First-principles data

vdW-DF2 gives rock-salt ZrN [Fm-3m] a bulk modulus B_0 of 220 GPa. Experiment gives ZrN (Fm-3m) a bulk modulus of 248 GPa.

rVV10 gives orthorhombic CoP a bulk modulus B_0 of 175 GPa.

revPBE predicts that dhcp La has a bulk modulus B_0 of 24 GPa. When La (P63/mmc) is measured, the bulk modulus is 24.3 GPa (300 K).

r2SCAN+D4 predicts that pyrite-type RuO₂ has a bulk modulus B_0 of 268 GPa. In experiments on it, the bulk modulus is 399 GPa (cubic Pa-3).

PBE predicts that tetragonal Cu₃SbSe₄ [I-42m] has a bulk modulus B_0 of 58 GPa.

r2SCAN, Reuss's bound at 300 K predicts that Li [Im-3m] has a bulk modulus B_0 of 12 GPa. As measured, Li (Im-3m) has a bulk modulus of 11.6 GPa (300 K).

PBE0 gives hexagonal ReB₂ a bulk modulus B_0 of 372 GPa. In the lab, it shows a bulk modulus of 334 GPa.

r2SCAN+D3 gives rock-salt LaS [Fm-3m] a bulk modulus B_0 of 88 GPa. Experiment gives it a bulk modulus of 83 GPa (fcc).

PBE+D3 gives rock-salt YbSe a bulk modulus B_0 of 57 GPa. In experiments on it, the bulk modulus is 61 GPa (powder, high-pressure X-ray diffraction).

r2SCAN+rVV10 predicts that CaMgSiO₄ olivine has a bulk modulus B_0 of 114 GPa. Experimentally, it has a bulk modulus of 113 GPa (monticellite, single crystal, pressure derivative assumed 4, static compression XRD).

PBE0 gives perovskite KNiF3 [Pm-3m] a bulk modulus B_0 of 82 GPa. When it is measured, the bulk modulus is 85.07 GPa (perovskite, 298 K, adiabatic, ultrasonic pulse).

vdW-DF2, Reuss's bound, as under hydrostatic pressure predicts that Ca2CuO3 [Immm] has a bulk modulus B_0 of 102 GPa.